First-principles data

Zr4NbC4 (space group I4/m) / MS1 / electronic DOS in a window of about ±0.2 eV centered on the Fermi energy 0.467 states/eV per atom
hexagonal Co2 Sn1 (space group P6$_{3}$/mmc) / GGA-PBEsol / formation enthalpy 0.10 eV atom⁻¹
double perovskite Sr$_{2}$CrSbO$_{6}$ (space group C2/m), moments aligned in the same direction / mBEEF / largest local magnetic moment (spin contribution) 2.854 μ_B; vs observed: Sr2CrSbO6 (P-1): ordered moment 2.368 μB (for Cr, 2 K, neutron powder diffraction)
Fe3CoNi8 (space group Cmmm) / GGA-PBEsol / magnetization M 1.25 μB per atom
tetragonal Ge1 Ti2 (space group I4/mcm) / HSE06 hybrid DFT / calculated bandgap 0.00 eV
orthorhombic Al7 Cu2 Pt5 (space group Cmmm) / GGA-PBEsol / mean atomic volume 13.9 Å3/atom
cubic B1 C4 Cu1 N4 (space group P-43m) / TM / mean atomic volume 15.8 Å3/atom
rhombohedral Hg1 S2 Se2 Zn3 (space group R3m), +2% equibiaxial strain in (0001), other strain components zero / HSE06 hybrid DFT / mean nearest-neighbour distance 2.437 Å / distance from sulfur to the closest atom in its first coordination shell 2.360 Å / d$_{max}$ from S to its first coordination shell 2.457 Å
Hf3TiBi2As2 (space group P-3m1), P-3m1 order with 50% unlike pairs / r2SCAN meta-GGA / calculated bandgap 0.00 eV
monoclinic Ag3 F7 Hf1 (space group Cm), uniaxial strain ∥ [100]: -1.2% / DFT-LDA / calculated bandgap 1.43 eV
trigonal Ge2 Pb1 S3 (space group P-3m1) / PET-OMAD-S (machine-learned potential) / compression modulus 64 GPa
CNH6F (space group R3m) / HSE06+D3 / calculated smallest valence-to-conduction band gap at the same k-point 8.477 eV / harmonic average of the effective mass of holes over crystal directions 3.174 m₀
Sc2TaFe2 (space group Cmmm) / MACE-MPA-0 (machine-learned potential) / formation enthalpy -0.14 eV atom⁻¹
delafossite AgAlO2 (space group R-3m), -1.6% uniaxial strain along [1-100] / MACE-MPA-0 (machine-learned potential) / strain energy 2.311 meV atom⁻¹ / stress along the uniaxial loading direction (positive for tension) -4.061 GPa
tetragonal Cd1 N2 Zr1 (space group I4$_{1}$/amd) / PET-MAD-S 1.6 (machine-learned potential) / mean atomic volume 13.0 Å3/atom
Zr2AgNiCu2In2 (space group P-4m2) / r2SCAN meta-GGA / mean atomic volume 16.8 Å3/atom